First-principles data

Task: estimate the DFT-r2SCAN result for ZnWO4 (zinc tungstate) [P2/c, #13].
Answer: longitudinal speed of sound 5.44 km/s, transverse speed of sound 2.64 km/s and Debye temperature 394 K

Q: What does B3LYP give for Ba3V4O13 [C2/c, #15] (remark: it relaxed far from the starting structure)?
A: The electronic permittivity is 3.09.

Task: estimate the G0W0 from r2SCAN result for Y3Ga5O12 garnet (single point on the r2SCAN geometry).
Answer: computed least direct gap 6.04 eV
As measured, it has an optical gap of 5.5 eV (295 K, absorption onset).

Q: What does DFT-PBE give for KF (potassium fluoride) [Fm-3m, #225]?
A: The formation energy is -2.72 eV/atom.
Measurements on it find a formation enthalpy of -563 kJ/mol, or -2.92 eV/atom (298 K).

Task: estimate the HSE06+D3 result for cubic GaV4S8.
Answer: volume 17.3 Å³/atom
In the lab, it shows a volume of 17.34 Å³/atom (diffraction).

Q: What does LAK give for TiBe12 [I4/mmm]?
A: The elastic constant C33 is 310 GPa, the elastic constant C44 is 139 GPa and the elastic constant C66 is 125 GPa.

Task: estimate the RPBE result for perovskite potassium magnesium fluoride [Pm-3m, #221].
Answer: isotropic shear modulus 37.3 GPa, isotropic Young's modulus 91.8 GPa, isotropic Poisson's ratio 0.230, elastic constant C11 99.8 GPa, elastic constant C12 35.1 GPa and elastic constant C13 35.1 GPa
In experiments on KMgF3 (Pm-3m), the shear modulus is 48.8 GPa, the Poisson's ratio is 0.233 (cubic perovskite, 293 K, Hill average of single-crystal elastic constants, ultrasonic pulse), the C11 is 138 GPa and the C12 is 43.6 GPa.

Task: estimate the DFT-r2SCAN result for CaMgSi (calcium magnesium silicide) [Pnma, #62].
Answer: longitudinal speed of sound 7.07 km/s, transverse speed of sound 4.44 km/s and Debye temperature 511 K

Q: What does revTPSS give for pyrite FeS2 [Pa-3]?
A: The isotropic shear modulus is 143 GPa, the isotropic Young's modulus is 330 GPa, the isotropic Poisson's ratio is 0.158, the elastic constant C11 is 417 GPa, the elastic constant C12 is 33.1 GPa and the elastic constant C13 is 33.1 GPa.
When it is measured, the shear modulus is 132.5 GPa (pyrite, isotropic polycrystalline average), the Young's modulus is 299.9 GPa (pyrite), the Poisson's ratio is 0.16 (pyrite, isotropic mean value for mineral), the C11 is 367 GPa (pyrite, single crystal, 298 K) and the C12 is 31 GPa (pyrite, single crystal, 298 K).

Q: What does MS2 give for Rb3Sb2Br9 [P-3m1, #164]?
A: The formation energy is -1.18 eV/atom.

Task: estimate the HSE06+D3 result for LaNi [Cmcm].
Answer: volume 21.1 Å³/atom

Q: What does LAK give for RbY(TeO3)2 [Pnma, #62]?
A: The volume is 18.6 Å³/atom.
In experiments on RbY(TeO3)2 (Pnma), the volume is 17.90 Å³/atom (298 K, diffraction).

Q: What does DFT-PBE give for AlB2-type hafnium diboride [P6/mmm, #191]?
A: The lattice constant a is 3.146 Å and the lattice constant c is 3.493 Å.
Measurements on it find a = 3.14, c = 3.48 Å (powder).

Task: estimate the DFT-HSE06 result for CoF2 [P42/mnm].
Answer: computed band gap 5.03 eV

Q: What does vdW-DF-cx give for CaZn2 [Imma, #74]?
A: The elastic constant C33 is 74.4 GPa, the elastic constant C44 is 23.6 GPa and the elastic constant C66 is 17.9 GPa.

Q: What does G0W0 from r2SCAN give for monoclinic tungsten trioxide [P2_1/c, #14] (single point on the r2SCAN geometry)?
A: The computed least direct gap is 3.20 eV.
As measured, WO3 (P21/c) has a smallest direct gap of 3.5 eV (direct optical gap, photoelectrochemical).

Task: estimate the DFT-r2SCAN result for hcp osmium.
Answer: isotropic shear modulus 281 GPa, isotropic Young's modulus 693 GPa, isotropic Poisson's ratio 0.233, elastic constant C11 789 GPa, elastic constant C12 242 GPa and elastic constant C13 236 GPa
Experimentally, it has a shear modulus of 275.2 GPa (single crystal, Hill average of measured single-crystal constants), a Young's modulus of 620 GPa (hexagonal, 298 K), a Poisson's ratio of 0.25 (hcp), a C11 of 749.5 GPa (single crystal, 300 K), a C12 of 229.9 GPa (single crystal, 300 K) and a C13 of 217.8 GPa (single crystal, 300 K).

Task: estimate the vdW-DF-cx result for NaB3O5 (sodium triborate) [P2_1/c, #14].
Answer: volume 11.2 Å³/atom
Measurements on it find a volume of 11.12 Å³/atom (diffraction).

Task: estimate the PBE0 result for Pb2(VO)3(SeO3)5 [Pnma] (on the r2SCAN+U structure).
Answer: computed least direct gap 4.67 eV

Q: What does G0W0 from HSE06 give for Ba3InS4Cl [I4/mcm, #140] (structure relaxed with r2SCAN+rVV10)?
A: The computed band gap is 4.75 eV.

Q: What does B3LYP give for 312 MAX phase Ti3GeC2?
A: The lattice constant a is 3.108 Å and the lattice constant c is 17.916 Å.
In experiments on it, a = 3.07, c = 17.76 Å.

Task: estimate the SCAN result for YB4 [P4/mbm].
Answer: formation energy -0.64 eV/atom
As measured, it has a formation enthalpy of -261.7 kJ/mol (UB4 type, 298 K, reaction calorimetry with Pt).

Q: What does BLYP give for Heusler Ni2TiIn?
A: The volume is 15.0 Å³/atom.

Q: What does r2SCAN0 give for haydeeite (Cu3Mg(OH)6Cl2)?
A: The computed band gap is 5.47 eV.